With WC, we obtain for PtNiCu2 in C2/m, No. 12 (at 4.5 GPa) a density of states at the Fermi level of 0.575 states/eV per atom and a mean Fermi velocity of 4.664 10⁵ m/s.
With DFT (PBE), we obtain for Na2In3Sn2Pb in Pmmm, No. 47 a density of states at the Fermi level of 0.507 states/eV per atom.
Calculations on PdPbBi in I4mm (+1% biaxial strain in the (001) plane) with PBE+D3(BJ) yield a density of states at the Fermi level of 0.424 states/eV per atom, a mean Fermi velocity of 8.622 10⁵ m/s, an energy relative to the unstrained cell of 1.617 meV/atom and a mean in-plane stress, positive in tension of 1.066 GPa.
With DFT-LDA, we obtain for Sn2GeC in P3m1, No. 156 (remark: doubtful) a density of states at the Fermi level of 0.176 states/eV per atom and a mean Fermi velocity of 4.419 10⁵ m/s.
Calculations on IrNiSi in F-43m, No. 216 with DFT-LDA yield a density of states at the Fermi level of 0.717 states/eV per atom and a mean Fermi velocity of 4.031 10⁵ m/s.
With r2SCAN meta-GGA, we obtain for Pr2NiTiO6 in Fm-3m, No. 225 (at 12 GPa) a density of states at the Fermi level of 1.794 states/eV per atom, a spin polarisation near the Fermi level of 100 % and a largest spin moment on one atom of 2.037 μB.
Calculations on PtPdNi2Si4 in Pm, No. 6 with r2SCAN meta-GGA yield a density of states at the Fermi level of 0.344 states/eV per atom.
Calculations on Bi2Te3-type In2Te3 (on the lattice of Sb2Te3) with PBE+D3(BJ) yield a density of states at the Fermi level of 0.289 states/eV per atom, a shear modulus (Hill average) of 12.36 GPa, a Young's modulus (Hill average) of 31.68 GPa, an elastic constant C11 of 66.15 GPa, an elastic constant C12 of 22.83 GPa and an elastic constant C13 of 14.06 GPa.
Calculations on C15 HfZn2 in Fd-3m, No. 227 with DFT (PBE) yield a density of states at the Fermi level of 1.419 states/eV per atom, a shear modulus (Hill average) of 57.99 GPa, a Young's modulus (Hill average) of 148.1 GPa, an elastic constant C11 of 187.0 GPa, an elastic constant C12 of 72.82 GPa and an elastic constant C44 of 58.61 GPa.
With DFT-LDA, we obtain for BiGaSe2Te in R3m, No. 160 a density of states at the Fermi level of 0.113 states/eV per atom.
Calculations on hexagonal diamond Sn with DFT (PBEsol) yield a density of states at the Fermi level of 0.035 states/eV per atom.
Calculations on MoCoNi in I4mm, No. 107 with DFT-LDA yield a density of states at the Fermi level of 1.266 states/eV per atom, a mean Fermi velocity of 2.784 10⁵ m/s, a spin polarisation near the Fermi level of -16.75 % and a largest spin moment on one atom of 0.616 μB.
With optB86b-vdW, we obtain for Co in Fm-3m a density of states at the Fermi level of 1.215 states/eV per atom, a mean Fermi velocity of 3.673 10⁵ m/s, a spin polarisation near the Fermi level of -76.27 %, a shear modulus (Hill average) of 108.7 GPa, a Young's modulus (Hill average) of 281.4 GPa and an elastic constant C11 of 313.5 GPa. Measurements on it find a Young's modulus of 199.7 GPa (β (fcc), 298 K) and a C11 of 225 GPa (298 K). Measurements on Co (P63/mmc) find a shear modulus of 77 GPa (polycrystal, 298 K).
With DFT (PBE), we obtain for rock-salt ZrC in Fm-3m a density of states at the Fermi level of 0.153 states/eV per atom and a mean Fermi velocity of 5.471 10⁵ m/s.
Calculations on YInN2 in P4/mmm, No. 123 (-2% biaxial strain in the (001) plane) with DFT (PBE) yield a density of states at the Fermi level of 0.019 states/eV per atom, an energy relative to the unstrained cell of 11.52 meV/atom and a mean in-plane stress, positive in tension of -6.732 GPa.
With r2SCAN meta-GGA, we obtain for ZnCuO2 in P4/mmm (on the lattice of ZnCdO2) a density of states at the Fermi level of 0.245 states/eV per atom, a mean Fermi velocity of 4.421 10⁵ m/s, a spin polarisation near the Fermi level of -99.35 % and a largest spin moment on one atom of 0.620 μB.